DFT results

K3VSe4 [Pnma]
functional: r2SCAN+rVV10
E_form: -1.25 eV/atom

lithium lutetium oxide LiLuO2 [C2/c]
functional: r2SCAN meta-GGA
E_form: -3.15 eV/atom

Li2Ca2BeO4 [C2/m]
functional: r2SCAN meta-GGA
volume per atom: 10.9 Å^3/atom

Ba4As2Te [Fd-3m]
functional: r2SCAN meta-GGA
volume per atom: 49.0 Å^3/atom

lithium manganese antimonide Li3MnSb2 [I-42d]
functional: r2SCAN meta-GGA
volumetric mass density: 3.93 g/cm^3
E_hull (compound itself excluded from the hull): 57 meV atom⁻¹
atomisation energy per atom: 2.70 eV/atom
electronic density of states at the Fermi level N(E_F): 0.24 per eV per atom

magnesium nickel iron oxide Mg2NiFeO4 [Cc]
functional: PBE+U
volumetric mass density: 4.79 g/cm^3

AuTcCl6 [P-1]
functional: r2SCAN meta-GGA
volumetric mass density: 4.37 g/cm^3
E_hull (compound itself excluded from the hull): 52 meV atom⁻¹
atomisation energy per atom: 2.90 eV/atom

P8Cl [C2/m]
functional: r2SCAN+rVV10
E_hull (compound itself excluded from the hull): 18 meV atom⁻¹

Ti2CaN2Cl4 [C2/m]
functional: G0W0 with the Bethe-Salpeter equation (from r2SCAN)
remark: estimated for the indirect exciton, with the direct one at 2.84 eV
calculated optical band gap (G0W0-BSE): 2.71 eV

tetragonal InAgSe2
functional: DFT (PBE)
volumetric mass density: 5.46 g/cm^3
E_hull (compound itself excluded from the hull): -46 meV atom⁻¹
atomisation energy per atom: 2.94 eV/atom
electronic density of states at the Fermi level N(E_F): 0.00 per eV per atom
experiment: density = 5.8 g/cm³ (chalcopyrite), cohesive energy = 3.122 eV per atom (mass spectrometry)

yttrium cobalt telluride YCoTe [F-43m]
functional: HSE06 hybrid DFT
calculated E_gap: 1.31 eV

Pd5PtCu2 [P4/nmm]
functional: r2SCAN meta-GGA
net magnetization: 0.19 μ_B/atom

Sr5CaGe2H4 [Amm2]
functional: r2SCANh
calculated E_gap: 1.03 eV

iron chromium fluoride Fe3Cr2F15 [C2/c]
functional: r2SCAN+U fit to orders
magnon bandwidth from energy mapping: 52 meV
paramagnetic Curie temperature θ_p by total-energy mapping of magnetic orders: -407 K
spin-wave velocity v_sw from exchange constants fitted to different magnetic orders: 10.3 km/s
molecular-field Néel point (fit to ordered spin states): 465 K

Mg-Pt-Ga compound MgPt2Ga [P4/mmm]
functional: the RPA on formation and cohesion (on PBEsol's orbitals)
RPA energy of formation ΔE_f: -0.80 eV/atom

sodium thallium bismuth fluoride NaTl2BiF6 [Fm-3m]
functional: r2SCAN+rVV10
E_form: -2.38 eV/atom

manganese fluoride MnF3 [C2/m]
functional: r2SCAN+U
volume per atom: 12.7 Å^3/atom
experiment: MnF3 (C2/c): volume = 12.55 Å³/atom (diffraction)

MoBe2I2Cl5 [Pma2]
functional: r2SCAN+U
E_form: -1.24 eV/atom

Eu4Se3F4 [Amm2]
functional: r2SCAN+U, with Eu²⁺ and U = 5 eV
energy position of the first unoccupied 4f state from r²SCAN+U: 11.0 eV
position of the highest occupied 4f level (r2SCAN+U): 0.5 eV

β-TeO3
functional: diffusion Monte Carlo on cohesion (with LDA's fixed nodes)
atomisation energy per atom calculated with diffusion QMC: 3.23 eV/atom

Rh-Ta-Ga compound Rh2TaGa [Fm-3m]
functional: r2SCAN meta-GGA
volumetric mass density: 12.73 g/cm^3
atomisation energy per atom: 6.01 eV/atom
electronic density of states at the Fermi level N(E_F): 0.93 per eV per atom

Ba7O12 [I4/mmm]
functional: r2SCAN meta-GGA
E_form: -2.22 eV/atom

lithium silver fluoride LiAg2F4 [I-42m]
functional: r2SCAN meta-GGA
E_form: -1.74 eV/atom

UCo2P2 [I4/mmm]
functional: r2SCAN meta-GGA
E_hull (compound itself excluded from the hull): 29 meV atom⁻¹
electronic density of states at the Fermi level N(E_F): 0.45 per eV per atom

AgAl5S8 [F-43m]
functional: r2SCAN meta-GGA
volumetric mass density: 3.20 g/cm^3
E_hull (compound itself excluded from the hull): 27 meV atom⁻¹
atomisation energy per atom: 4.29 eV/atom
experiment: Ag0.5Al2.5S4 (alloy, spinel, Fd-3m): density = 3.26 g/cm³ (X-ray density)

gallium aluminum oxide Ga2Al4O9 [C2/m]
functional: DD-r2SCANH with spin-orbit coupling
offset of the lowest direct gap above the band gap computed with DD-r²SCANH: 0.12 eV

BeB2C2 [P-4m2]
functional: DFT (PBE)
volume per atom: 6.3 Å^3/atom

potassium antimonide KSb [C222_1]
functional: HSEsol
E_form: -0.43 eV/atom
experiment: KSb (P21/c): formation enthalpy = -83 kJ/mol (298 K, thermochemical tables)

Li5AuAs2 [Pmma]
functional: r2SCAN+rVV10
volume per atom: 16.2 Å^3/atom

barium ruthenium platinum arsenide BaRuPtAs2 [I4/mmm]
functional: r2SCAN meta-GGA
net magnetization: 0.00 μ_B/atom

silver lead iodide AgPbI3 [R-3]
functional: r2SCAN+rVV10
E_form: -0.52 eV/atom

lithium zirconium nitride Li9Zr2N6 [C2]
functional: r2SCAN meta-GGA
E_form: -0.85 eV/atom